First-principles data

| Compound | Space group | Case | Method | Remark | Result | measured |
|---|---|---|---|---|---|---|
| Mg2B | P-3m1 | - | DFT (r2SCAN) | - | phonon-limited basal-plane resistivity at 300 K 5.362 micro-ohm cm; c-axis electron-phonon resistivity at 300 K 9.068 micro-ohm cm; dimensionless electron–phonon coupling λ_el-ph 0.259; electron mean free path at 300 K 22.53 nm | - |
| Ni7Al | I4/mmm | +1.5% biaxial strain in the (100) plane | MS-B86bl | - | mean density of states in a window of roughly ±0.2 eV centred on E_F 0.935 states/eV per atom; spin polarisation of the electronic states near the Fermi level -54.46 %; largest atomic spin magnetic moment 0.689 Bohr magnetons | - |
| Sr4CdCuP2As2 | Pm | - | MACE-MPA-0 (machine-learned potential) | - | volume per atom 29.1 A^3/atom | - |
| In2Si2O7 | C2/m | -2.4% uniaxial strain along [010] | r²SCANh | doubtful: the step to a band edge, which was taken from another method's bands, may not hold here | computed bandgap 4.62 eV | - |
| tetragonal NaLaVO4 | P4/nmm | - | PET-OMat-S (machine-learned potential) | not the ground state | volume per atom 13.3 A^3/atom | - |
| Ca2Si3O8 | C2/m | - | SevenNet-0 (machine-learned potential) | without LO-TO splitting | maximum zone-center phonon frequency (no LO-TO splitting) 776 cm⁻¹ | - |
| monoclinic ScAgS2 | C2 | - | DFT (r2SCAN) | - | hole effective mass (harmonic mean over directions) 0.625 m0 | - |
| AgSn2Bi3 | Cc | - | DFT-LDA | doubtful: it includes the strain energy of another functional's geometry | enthalpy of formation 0.19 eV/atom | - |
| rhombohedral Hg4Zn3Se2Te5 | R3m | - | DFT (r2SCAN) | - | lattice parameter a 4.421 Å; c lattice constant 76.27 Å; D_calc 6.924 g/cm3; average distance from each atom to its closest neighbor 2.657 Å; shortest Te–X distance (X in the first shell) 2.637 Å; maximum first-shell Te–neighbour separation r_max 2.831 Å | - |
| rhombohedral Sr3Bi2O8 | R-3m | - | HISS+SOC | - | computed bandgap 3.92 eV | - |
| β-cristobalite-type GeO2 | I-42d | - | HSE06+BSE | - | binding energy of the first direct exciton 1.165 eV; optical gap (lowest bright exciton) 4.849 eV; BSE refractive index at 589 nm 1.699 | GeO2 (quartz, P3121): refractive index 1.735 |
| tetragonal MgYScNi2 | I-4m2 | - | mBEEF | - | mean density of states in a window of roughly ±0.2 eV centred on E_F 0.792 states/eV per atom | - |
| rhombohedral CdAlAsSe | R3m | ε_biax = -3% in the (0001) plane, all other strains zero | PET-OMat-S (machine-learned potential) | - | energy relative to the unstrained structure 19.84 meV/atom; ⟨σ_∥⟩ (tension positive) -4.292 GPa | - |
| orthorhombic ordered Sn0.125Ge0.875 | Pmm2 | - | PET-OMat-S (machine-learned potential) | - | enthalpy of formation 0.02 eV/atom | - |
| monoclinic GeClBr | C2/m | P = 4 GPa | r²SCAN+rVV10 | - | lowest zone-center optical phonon frequency (negative if imaginary) 60.36 cm⁻¹ | - |
| monoclinic Hf2HgI2Br2 | C2/m | - | DFT (PBEsol) | - | Θ_D (elastic) 122.7 K | - |
| rhombohedral CaGeO3 | R-3 | - | TM | - | volume per atom 11.7 A^3/atom | CaGeO3 (Pnma): volume 10.32 Å³/atom (diffraction) |
| trigonal ordered W0.25Mo0.75N | P3m1 | - | DFT (r2SCAN) | - | enthalpy of formation -0.20 eV/atom | - |
| tetragonal CoCuAl2 | P4/mmm | using the TiCuAl2 cell parameters | LDA+SOC | - | computed bandgap 0.00 eV | - |
| orthorhombic GaSb | Cmc21 | - | optPBE-vdW | - | volume per atom 30.4 A^3/atom | - |
| tetragonal K2CrH5 | P4/mmm | - | DFT (PBEsol) | not the ground state | magnetic moment per atom 0.38 μB/atom | - |
| InNbO4 | I41/a | on the lattice of BiNbO4 | vdW-DF3-opt1 | - | computed bandgap 2.01 eV | - |
| monoclinic AlB3NAs3 | Pm | - | hybrid DFT (HSE06) | - | lowest zone-center optical phonon frequency (negative if imaginary) -97.81 cm⁻¹ | - |
| monoclinic HfZr5Ga3O3 | Cm | - | DFT (r2SCAN) | - | enthalpy of formation -1.54 eV/atom | - |
| Zn7S3Te4 | Imm2 | - | Stillinger-Weber (force field) | - | bulk modulus 86 GPa | - |
| HfCuGe | P-6m2 | - | DFT (PBEsol) | doubtful: it relaxed to a cell whose proportions differ from the given one's by over 8% | mean density of states in a window of roughly ±0.2 eV centred on E_F 0.423 states/eV per atom; direction-averaged Drude plasma frequency 3.935 eV; ω_p (basal plane) 3.635 eV; bare c-axis plasma frequency ω_p,c 4.476 eV; orientation-averaged ρλ product 15.27 10⁻¹⁶ Ω m²; in-plane ρλ product 18.17 10⁻¹⁶ Ω m² | - |
| monoclinic Mg3PBrI2 | Pm | - | hybrid DFT (HSE06) | - | computed bandgap 3.08 eV | - |
| trigonal Pb2Sn2CdTe5 | P3m1 | - | r²SCANh | - | computed bandgap 1.29 eV | - |
| rhombohedral ordered Cd0.8Mg0.2Se0.4Te0.6 | R3m | - | DFT (PBEsol) | - | c33 70.69 GPa; c44 12.12 GPa; ν_VRH 0.355; longitudinal wave velocity of the polycrystalline aggregate 3.408 km s⁻¹; polycrystalline shear wave velocity 1.618 km s⁻¹; Θ_D (elastic) 171.7 K | - |
| BaSr2Lu4O9 | R3 | - | DFT (PBEsol) | - | volume per atom 15.3 A^3/atom | - |
| CaZnIn5 | P4/mmm | - | PET-MAD-S 1.6 (machine-learned potential) | - | enthalpy of formation -0.21 eV/atom | - |
| SrPtP | P-6m2 | - | mBEEF | - | mean density of states in a window of roughly ±0.2 eV centred on E_F 0.388 states/eV per atom; mean carrier speed at the Fermi energy 7.009 10⁵ m/s | - |